| formula | symmetry | case | functional | computed band-gap energy [eV] | expt. |
|---|---|---|---|---|---|
| LiSc2TaO6 | R3 | +2.25% biaxial strain in the (0001) plane, other dimensions held | r2SCAN+D3(BJ) | 4.65 | - |
| rock salt CaSe | Fm-3m | - | SCAN | 2.54 | band gap 3.85 eV |